Calculated properties

We ran r2SCAN meta-GGA on SrMgNF in R3m and found that its theoretical smallest direct gap is 1.715 eV.
When PbSnBa2O6 in C2/m (-1% uniaxial deformation along [100]) is calculated with HSE06 hybrid DFT, the theoretical smallest direct gap is 1.468 eV, the energy relative to the unstrained cell is 0.953 meV/atom and the uniaxial stress, positive in tension is -2.073 GPa.
We ran HSE06 hybrid DFT on Zn5Se4Te in R3m and found that its theoretical smallest direct gap is 1.406 eV.
When Au2SiSe3 in Cmc21 is calculated with MS2, the theoretical smallest direct gap is 1.591 eV.
When AuAgY2Ca2Te6 in Amm2 (biaxially strained by +1% in the (001) plane) is calculated with HSEsol, the theoretical smallest direct gap is 1.521 eV.
When Ba4N2HBr in R-3m is calculated with DSH, the theoretical smallest direct gap is 2.860 eV.
When KIF2 in P63/mmc (-1.5% biaxial strain in the (10-10) plane) is calculated with r2SCAN meta-GGA, the theoretical smallest direct gap is 2.118 eV.
When AlBAs2 in R3m (-2% uniaxial deformation along [1-100]) is calculated with CAM-B3LYP, the theoretical smallest direct gap is 4.472 eV, the energy relative to the unstrained cell is 4.884 meV/atom and the uniaxial stress, positive in tension is -3.544 GPa.
We ran HSE06 hybrid DFT on magnesium sulfate (MgSO4) in I-4 and found that its theoretical smallest direct gap is 7.431 eV.
When hexagonal lanthana (+1% uniaxial deformation along [1-100]) is calculated with HSE06 hybrid DFT, the theoretical smallest direct gap is 5.404 eV. When La2O3 (C-form, Ia-3) is measured, the optical gap is 5.6 eV (film, onset of strong absorption, UV absorption edge).
When barium bismuthate (BaBiO3) in R3 is calculated with HSE06 hybrid DFT, the theoretical smallest direct gap is 2.850 eV.
When GaIn2BAs4 in Pmm2 is calculated with r2SCAN meta-GGA, the theoretical smallest direct gap is 0.153 eV.
When PbSrSO6 in P312 is calculated with HISS+SOC, the theoretical smallest direct gap is 4.365 eV, the shear modulus (Hill average) is 50.18 GPa, the Young's modulus (Hill average) is 131.5 GPa, the elastic constant C11 is 262.4 GPa, the elastic constant C12 is 148.7 GPa and the elastic constant C13 is 52.55 GPa.
When Mg3HgTe4 in P-43m (at 4 GPa) is calculated with RS-DDH+SOC, the theoretical smallest direct gap is 2.066 eV.
When Cs2ZrSe3 in Cmcm is calculated with GGA-PBEsol, the theoretical smallest direct gap is 1.228 eV.
When germanium monoxide (GeO) in Imm2 (at a pressure of 2 GPa) is calculated with HSE06 hybrid DFT, the theoretical smallest direct gap is 2.908 eV.
When SnAl2O5 in Cmcm (in the Al2TiO5 lattice) is calculated with B3LYP, the theoretical smallest direct gap is 6.046 eV.
When ZnYAsO in R-3m is calculated with MGGAC, the theoretical smallest direct gap is 1.434 eV. As measured, ZnYAsO (P4/nmm) has a band gap of 1.9 eV (optical).
We ran MS2 on PbCdSnS3 in P3m1 (+0.75% biaxial strain in the (0001) plane) and found that its theoretical smallest direct gap is 0.569 eV.
When Sr4As2ClBr in P2/m (+2% biaxial strain in the (100) plane, other dimensions held) is calculated with EV93, the theoretical smallest direct gap is 1.909 eV.
We ran HSE06 hybrid DFT on Ni4Ti2ZrHfGe4 in Pm (shear strain of +2.25% between the [010] and [001] directions) and found that its theoretical smallest direct gap is 0.740 eV, its energy relative to the unstrained cell is 2.305 meV/atom and its shear stress is 2.100 GPa.
We ran HSE06 hybrid DFT on Zn3Hg2SSe4 in R3m and found that its theoretical smallest direct gap is 0.949 eV.
We ran r²SCAN0 on Al2PbSi2O8 in P-3 and found that its theoretical smallest direct gap is 6.752 eV.
When ZrHfY2N2O4 in C2 (in the La2HfZrN2O4 lattice) is calculated with GGA-PBEsol, the theoretical smallest direct gap is 2.571 eV.